[HSEsol] SnAg2Ba2 (space group C2/c): calculated bandgap energy = 0.0 eV
[HSEsol] TiNa2O3, film, in (001) orientation,, about 8 Å thick: calculated bandgap energy = 4.9 eV
[HSE12] Zr5In3 (space group Fmmm), (110) surface, 7.6 Å film: calculated bandgap energy = 0.0 eV
[r²SCAN] YCaSeS (space group R3m), (11-20) surface, 4.0 Å film: calculated bandgap energy = 0.0 eV
[WC] D019 Fe3Ge (space group P63/mmc), (10-11) surface, 15.1 Å film: calculated bandgap energy = 0.0 eV
[GW (G₀W₀@r2SCAN)] Zn2Be2Te3S (space group Cm): calculated bandgap energy = 2.2 eV
[HSE] V8Mo3 (space group C2/m): calculated bandgap energy = 0.0 eV
[GGA-PBEsol] AlGaN2 (space group Pna2_1), (010) surface, 9.4 Å film: calculated bandgap energy = 2.4 eV
[HSE06+D3(BJ)] ReMo3TaS10 (space group Cm), 2D slab, 2 layers: calculated bandgap energy = 0.8 eV
[HSE] NiV2Ta3 (space group Cmmm): calculated bandgap energy = 0.0 eV
[HSE] CuPd3Fe (space group Cmcm), (001) surface, 5.8 Å film: calculated bandgap energy = 0.0 eV
[rev-vdW-DF2] Heusler GaNi2Zr, (110) surface, 10.7 Å film: calculated bandgap energy = 0.0 eV [measured: bulk GaNi2Zr (Fm-3m): band gap = 0 eV (a metal, no gap)]
[r2SCAN+SOC] AlAgSr2 (space group P2_1/m), (010) surface, 11.6 Å film: calculated bandgap energy = 0.0 eV
[r²SCAN] K4ThSe4 (space group P-1): calculated bandgap energy = 2.3 eV
[HSE12s+SOC] MgCa2AsSb (space group Cmc2_1), (100) surface, 8.8 Å film: calculated bandgap energy = 1.1 eV
[HSE] GaPd2SrSi (space group P4/nmm), (100) surface, 4.3 Å film: calculated bandgap energy = 0.0 eV
[HSE12] Mn2MgF6 (space group R-3), (0001) surface, 20.3 Å film (remark: doubtful: the cell's symmetry or starting geometry may have kept it from a lower structure): calculated bandgap energy = 5.2 eV
[HSE] Cu2V3 (space group I4/mmm), (001) surface, 20.6 Å film: calculated bandgap energy = 0.0 eV
[HSE] As4Te3 (space group C2/m): calculated bandgap energy = 0.0 eV
[HSE12s] Zr5Ga3, (101) film, about 7 Å thick, with Al for the outermost Ga: calculated bandgap energy = 0.0 eV
[OFR2] Au2V4CN (space group P-3m1): calculated bandgap energy = 0.0 eV
[r2SCAN+rVV10] sodium iodate (NaIO3) (space group Pnma), (100) surface, 6.4 Å film: calculated bandgap energy = 4.1 eV
[BEEF-vdW] Ni7Co2Fe3 (space group C2): calculated bandgap energy = 0.0 eV
[GGA-PBEsol] MgSbSe2Br (space group C2/m), (100) surface, 13.0 Å film: calculated bandgap energy = 0.8 eV